Computed values

## stannite-type CZTSe
HSE06 results
volume: 23.4 Å³ per atom
expt.: volume = 22.93 Å³/atom (diffraction)

## orthorhombic YF3 [Pnma]
BLYP results
volume: 13.4 Å³ per atom
expt.: volume = 11.95 Å³/atom (diffraction)

## apatite calcium fluoride phosphate
BLYP results
elastic constant C33: 159 GPa
elastic constant C44: 29.4 GPa
elastic constant C66: 42.7 GPa
expt.: C33 = 178 GPa (apatite), C44 = 42.8 GPa (by ultrasound, on a single crystal), C66 = 50.87 GPa (fluorapatite, single crystal, 298 K, natural Durango crystal, adiabatic, ultrasonic pulse superposition)

## Bi3O4Cl [C2/c]
HSE06, corrected for spin-orbit coupling results
theoretical least direct gap: 3.44 eV

## tetragonal thallium indium diselenide
r2SCAN+rVV10 results
cohesive energy: 3.27 eV per atom

## AuCdCsS2 [Cmme]
vdW-DF3-opt2 results
energy of formation: -0.78 eV per atom

## CrS [C2/c]
BEEF-vdW results
energy of formation: -0.59 eV per atom
expt.: formation enthalpy = -155.65 kJ/mol (monoclinic, 298 K)

## trigonal selenium
PBEsol results
static permittivity: 28.0
expt.: static permittivity = 8.5 (hexagonal (grey, metallic), at 3.3 cm wavelength)

## thallium(I) oxide [R-3m]
r2SCAN+rVV10, corrected for spin-orbit coupling results
energy of formation: -0.60 eV per atom
expt.: formation enthalpy = -41.9 kcal/mol (298 K)

## pseudo-hollandite Cr5TlSe8
r2SCAN+rVV10 results
volume: 21.3 Å³ per atom
expt.: volume = 20.76 Å³/atom (diffraction)

## hcp thallium
LAK results
volume: 35.7 Å³ per atom
expt.: volume = 28.04 Å³/atom (5 K, diffraction)

## LBO (lithium triborate)
rev-vdW-DF2 results
volume: 9.0 Å³ per atom
expt.: volume = 8.90 Å³/atom (293 K, diffraction)